Calculated properties

Crystal, Symmetry, System, experimental value, Method, Remark, Result
LaWO4Cl, Pnma, -, -, HSE, -, computed bandgap 4.8 eV
NaCN2H, #57, -, volume 11.86 Å³/atom (diffraction), r²SCAN, -, atomic volume 12 Å³/atom
"TiN: the TiN(001) surface with 2 O and 1 H added, and 1 N removed, structure a7152b", -, -, -, PBEsol, -, energy change from the start -0.37 eV
CsNaPd4As4, Amm2, "(100) surface, another cut", -, r²SCAN, -, γ_surf 0.4 J m⁻²
(001)-oriented Zr3N3Br2Cl surface, #12, -, -, r2SCAN+rVV10, -, γ_surf 0.1 J m⁻²
LaOs4B4, P42/n, -, -, r²SCAN, -, theoretical density 13.47 g/cm^3; energy relative to competing phases -32 meV per atom; E_coh 7.23 eV/atom; density of states at the Fermi level 0.68 per eV per atom
K2BeH4, #11, hydrogen self-interstitial, -, "r2SCAN+rVV10, against HSE06's band edges", -, donor level of interstitial hydrogen below the conduction-band minimum 2.32 eV; acceptor transition level relative to the valence band maximum 3.42 eV; deepest defect level measured from the nearest band edge 2.32 eV
ScSi, #141, -, -, r²SCAN, -, ΔE_f -0.8 eV/atom
(010)-oriented Co2Ni3Al4 surface, #12, -, -, RPBE, "on (010), nearest to Ni", "dissociative adsorption barrier of gas-phase H2 (RPBE) 0.26 eV; RPBE energy of the H2 dissociation transition state relative to the gas-phase molecule and clean surface 0.17 eV; E_ads(dissociated H2, adjacent fragments, RPBE) -0.53 eV"
(103)-oriented CsAu2Ge2 surface, #139, -, -, GGA-PBE, -, γ_surf 0.2 J m⁻²
ScTaN2, #194, -, -, r²SCAN, -, crystal elongation from the Wulff construction 1.16; equilibrium morphology flatness 1; area-weighted mean surface energy from the Wulff construction 2.59 J m⁻²; formation energy at a particle size of 5 nm -1.644 eV/atom; sphericity of the Wulff shape 0.93
Mg2Hf3, #164, -, -, r²SCAN, -, atomic volume 22 Å³/atom
BaInSiH, R-3m, -, -, r2SCAN+rVV10, -, atomic volume 24 Å³/atom
Hf3P2, Pnma, (011) surface, -, r²SCAN, -, electron work function 3.6 eV
CaBe2P2, #164, -, -, r²SCAN, -, magnetization M 0.0 μB/atom
CaBeGe, P4/nmm, -, -, r²SCAN, -, computed bandgap 0.0 eV